DFT results

* CuV2O6 in P-1: PBEsol+U largest spin moment on one atom 0.677 μB; vs measured: ordered moment 0.72 μB (triclinic, for Cu, 0 K, powder neutron diffraction with NMR extrapolation)
* Ni$_{6}$AgCo in P2/m: r²SCAN calculated band gap 0.00 eV
* Zn$_{2}$SnSeTe$_{2}$ in P3m1: PET-OMat-S (machine-learned potential) formation energy -0.37 eV/atom
* TiSeS$_{4}$ in P2/m, -3.6% equibiaxial strain in (100), other strain components zero: rev-vdW-DF2 onset of strong absorption (10 per μm) 0.918 eV, reflectance at 589 nm 43.18 %, refractive index at 589 nm 3.774, extinction coefficient at 589 nm 1.944, refractive index at 193 nm 0.724, extinction coefficient at 193 nm 1.930